DFT results

| formula | symmetry | method | width of each of the two Ce³⁺ emission bands at 300 K [meV] |
|---|---|---|---|
| beta-Br2Sr | Fm-3m | a calculation of Ce³⁺'s light (PBEsol ΔSCF and a learned potential's force constants) | 139 |
| CaFO8P3 | P21 | a calculation of Ce³⁺'s light (PBEsol ΔSCF and a learned potential's force constants) | 152 |